Calculated properties

## SnAlMo₄ (space group I422)
MACE-MPA-0 (machine-learned potential) results
B0: 201 GPa

## Bi2Te3-type In2Te3 (space group R-3m)
vdW-DF-C09 results
V/N: 30.3 Å^3/atom
experiment: In2Te3 (F-43m): volume 35.18 Å³/atom (diffraction)